Computed values

At the HSE06 hybrid DFT level, Ga$_{2}$MgN$_{4}$Sn in I-42m, tetragonal shows a net moment of 0.00 μB per atom.
At the r2SCAN meta-GGA level, N$_{3}$SrW in C2/m, monoclinic shows an electronic permittivity by r2SCAN of 6.76.
At the Boltzmann equation in r2SCAN, with Al's mass set to 69.7 level, Al$_{2}$MoO$_{6}$ in P4$_{2}$/mnm, tetragonal (temperature: 300, mass of: Al, mass: 69.7) shows a share of the lattice thermal conductivity that is tunnelling between modes at 300 K by the Boltzmann equation in r2SCAN, with one element's mass changed of 7.23 %, a share of the heat-carrying phonons' scattering that is by four-phonon collisions at 300 K by the Boltzmann equation in r2SCAN, with one element's mass changed of 5.8 %, a free path beyond which half of the heat is carried at 300 K by the Boltzmann equation in r2SCAN, with one element's mass changed of 22.9 nm, a lattice thermal conductivity along a at 300 K by the Boltzmann equation in r2SCAN, with one element's mass changed of 10.96 W/(m K), a lattice thermal conductivity along b at 300 K by the Boltzmann equation in r2SCAN, with one element's mass changed of 10.96 W/(m K) and a lattice thermal conductivity along c at 300 K by the Boltzmann equation in r2SCAN, with one element's mass changed of 10.37 W/(m K).
According to fully quasi-harmonic phonons in HSE06 (with r2SCAN's k-mesh correction), AlCaNi$_{2}$ in P6$_{3}$/mmc, hexagonal has a mean linear thermal expansion at 300 K in the full quasi-harmonic approximation by HSE06 of 12.5 10⁻⁶/K.
At the DD-r2SCANH with spin-orbit coupling level, O$_{8}$SnTi$_{3}$ in Immm, orthorhombic shows an excess of the least direct gap over the band gap by DD-r2SCANH of 0.00 eV.
At the r2SCAN+rVV10 level, stannite Ag$_{2}$CdGeSe$_{4}$ shows a volume of 26.0 Å³ per atom.
According to G₀W₀@r2SCAN, Li2ZnSnS4 in Pc (start: r²SCAN) has a least direct gap by G0W0 from r2SCAN of 3.99 eV and an excess of the least direct gap over the band gap by G0W0 from r2SCAN of 0.00 eV. Experimentally, Li2ZnSnS4 (Pc) has a band gap of 2.87 eV (powder, diffuse reflectance).
At the r2SCAN+U level, Magnéli phase O$_{13}$V$_{7}$ shows an energy of formation of -2.48 eV per atom. When it is measured, the formation enthalpy is -4811.5 kJ/mol (298 K).
According to HSE06 hybrid DFT, Gd$_{2}$MoO$_{6}$ in C2/c, monoclinic has a free path beyond which half of the heat is carried at 300 K by the Boltzmann equation in HSE06 of 19.4 nm, a share of the heat-carrying phonons' scattering that is by four-phonon collisions at 300 K by the Boltzmann equation in HSE06 of 5.3 % and a share of the lattice thermal conductivity in HSE06 at 300 K that is left in grains of 50 nm of 74.6 %.
According to HSE06 hybrid DFT, InO$_{3}$Sc in R-3, rhombohedral has a lattice thermal conductivity along a at 300 K by the Boltzmann equation in HSE06 of 11.08 W/(m K), a lattice thermal conductivity along b at 300 K by the Boltzmann equation in HSE06 of 11.08 W/(m K), a lattice thermal conductivity along c at 300 K by the Boltzmann equation in HSE06 of 10.74 W/(m K), a free path beyond which half of the heat is carried at 300 K by the Boltzmann equation in HSE06 of 91.9 nm, a mean lattice thermal conductivity with one isotope of each element at 300 K by the Boltzmann equation in HSE06 of 10.97 W/(m K) and a share of the heat-carrying phonons' scattering that is by four-phonon collisions at 300 K by the Boltzmann equation in HSE06 of 3.7 %.
According to r2SCAN meta-GGA, a MgPt$_{8}$(211) slab in I4/mmm, tetragonal has a surface energy of 1.89 J/m².
According to r2SCAN+rVV10, CaGeTe2 in P4/mmm has a net moment of 0.00 μB per atom.
At the r2SCAN meta-GGA level, the (11-20) surface of Li4OsH6 in R-3c shows a surface energy of 0.54 J/m².
According to r2SCAN meta-GGA, ZrTa2N in P4/nmm has a net moment of 0.00 μB per atom.
At the r2SCAN meta-GGA level, HoMn$_{6}$Sn$_{6}$ in P6/mmm, hexagonal (remark: 4f moments left out; the magnetic order is undecided) shows a largest atomic moment of 3.66 μB, a magnetisation of 0.00 T, a size of the spin polarisation at Fermi level of 0.00 % and a lead of parallel spins over the best other order of -1 meV per magnetic atom. When it is measured, the ordered moment is 8.43 μB (for Ho, quoted experimental value) and the saturation moment per atom is 0.2508 μB (10 K, magnetization).
According to r2SCAN+rVV10, Zn3SeS2 in Cc has a net moment of 0.00 μB per atom.